Computed values

Mn2O7Sr3 (I4/mmm) by DFT-PBEsol -> net magnetic moment 0.50 μB per atom
L12 Fe3Pt (Pm-3m), +2% strain along the [001] axis, no transverse cell relaxation by TPSS -> net magnetic moment 2.12 μB per atom [experiment: unstrained Fe0.75Pt0.25 (alloy, Fm-3m): saturation moment per atom = 2.2 μB (magnetization)]